Calculated properties

Crystal & Symmetry & System & experimental value & Method & Remark & Result \\
\hline
HfTiGe2Te8 & Cm & sheet, 2 layers & - & rVV10 & - & mean distance to the nearest neighbour 2.768 Å; height between the outermost atoms 15.47 Å; mean spacing of the layers 8.114 Å \\
Ge2Sn & P-3m1 & neutral Ge vacancy (VGe) (next to 3 Ge and 1 Sn), calculated in a cell of 24 atoms & - & GGA-PBEsol & - & density of states within about 0.4 eV of the Fermi level 0.317 states/eV per atom \\
HfNbC2 & P4/mmm & Zr substituting for Hf (ZrHf), 1 out of 8 & - & GGA-PBEsol & - & substitution energy 0.11 eV \\
HfTi2GeO8 & P2/m & neutral O vacancy (next to 1 Hf and 2 Ti), 24-atom cell, from the pure elements & - & RPBE & doubtful: it includes the strain energy of another functional's geometry & formation energy 5.02 eV \\
Ti3W3Sb2 & R32 & neutral Sb vacancy (VSb), calculated in a cell of 32 atoms & - & GGA-PBEsol & - & density of states within about 0.4 eV of the Fermi level 0.768 states/eV per atom \\
Ni2PAsS2 & P2_1 & - & - & GGA-PBE & - & formation energy -0.34 eV/atom \\
MoGeSi(001) surface & Cmcm & 9.3 Å slab & - & r²SCAN & - & density of states within about 0.2 eV of the Fermi level 0.506 states/eV per atom \\
Cu2Sb(001) surface & P4/nmm & 12.3 Å slab & - & DFT-LDA & doubtful: it includes the strain energy of another functional's geometry & surface energy 0.79 J/m2 \\
TaMn2Al(110) surface & Fm-3m & 8.4 Å slab & - & DFT-LDA & doubtful: it includes the strain energy of another functional's geometry & surface energy 3.07 J/m2 \\
Ta2TiC3 & Immm & neutral Ti-on-Ta antisite defect (TiTa), 30-atom cell, chemical potentials of the pure elements & - & vdW-DF & doubtful: it includes the strain energy of another functional's geometry & formation energy -0.78 eV \\
In2GaAl2P5 & Cm & neutral Al-on-In antisite defect (AlIn), calculated in a cell of 30 atoms & - & HSE06@PBE & - & calculated widest gap near the Fermi level 2.233 eV; calculated gap between filled and empty levels 2.233 eV \\
ordered InAs0.5Sb0.5 & P3m1 & neutral Sb-on-As antisite defect (SbAs), 36-atom cell, chemical potentials of the pure elements & - & GGA-PBE & - & formation energy 0.19 eV \\
CrSBr & - & 2D form & - & DFT-LDA & - & largest spin moment on one atom 2.785 μB \\
2H-WSSe & P63mc & - & WSSe (P3m1): optical gap 1.89 eV (film, 1 layer, 4 K, reflectance contrast and photoluminescence) & MS2 & - & calculated band gap 0.89 eV \\
GeSiAs2O(010) surface & Cc & 12.7 Å slab & - & PBE+D3(BJ) & - & electron affinity 4.29 eV \\
SnGeBi4Te8 & C2/m & sheet, 1 layer & - & vdW-DF-C09 & doubtful: it includes the strain energy of another functional's geometry & formation energy -0.17 eV/atom \\
Sn4Se5S3 & Cm & sheet, 3 layers & - & rVV10 & doubtful & ionization energy 6.07 eV \\
FeCoB & Fmmm & - & - & GGA-PBEsol & doubtful & density of states within about 0.2 eV of the Fermi level 0.828 states/eV per atom \\
Hf3S5Se & Cm & sheet, 1 layer & - & vdW-DF-cx & doubtful & mean electron effective mass 0.40 m_e \\
NiAs-type PdTe & - & neutral Pd self-interstitial (Pd_i), calculated in a cell of 32 atoms & - & AM05 & - & density of states within about 0.4 eV of the Fermi level 0.503 states/eV per atom \\
NiBiP & Pca2_1 & - & - & GGA-PBEsol & - & density of states within about 0.4 eV of the Fermi level 0.461 states/eV per atom \\
Ba3BAsO3 & P63/mmc & F substituting for O, 16.7% F & - & r²SCAN & doubtful: the moment doesn't fit the electron count, so bands are partly filled on this k-mesh & net spin moment of the cell 0.761 μB; largest spin moment on one atom 0.035 μB \\
NiPS3 & C2/m & neutral Ni vacancy (VNi), calculated in a cell of 30 atoms & - & rVV10 & - & net spin moment of the cell 0.000 μB; largest spin moment on one atom 1.151 μB \\
Ga2Al2P3As & Cm & - & - & DFT-LDA & - & calculated smallest direct gap 1.430 eV \\
MnP(100) surface & Pnma & 5.2 Å slab & - & DFT-LDA & doubtful & mean distance to the nearest neighbour 2.221 Å; distance between the film's outermost nuclei 4.409 Å; shortest distance between two atoms 2.192 Å \\
HgZnTeSe & P3m1 & - & - & GGA-PBE & - & lattice constant a 4.363 Å; lattice constant c 7.277 Å; density 6.541 g/cm³; mean distance to the nearest neighbour 2.643 Å; mean distance from Te to its 4 nearest neighbours 2.775 Å \\
K2NbBiO6 & Fm-3m & Ta substituting for Nb (TaNb), 1 out of 4 & - & WC & doubtful: it includes the strain energy of another functional's geometry & substitution energy -0.60 eV \\
ordered Mg0.5Zn0.5I2 & P2/m & - & - & r2SCAN+rVV10 & - & hole mass (harmonic mean over directions) 0.699 m_e \\
In3Ga2AlN6 & P3m1 & - & - & GGA-PBE & - & lattice constant a 3.375 Å; lattice constant c 16.60 Å \\
O3-type NaCoO2(11-20) surface & - & 7.2 Å slab & - & r²SCAN & - & electron affinity 3.21 eV \\
Fe2GeS2Se & Pc & - & - & MACE-MPA-0 (machine-learned potential) & without LO-TO splitting & highest zone-center phonon frequency 353 cm-1 \\
Ti2PtNiSi2(100) surface & Pmn2_1 & 3.7 Å slab & - & r²SCAN & - & surface energy 2.35 J/m2 \\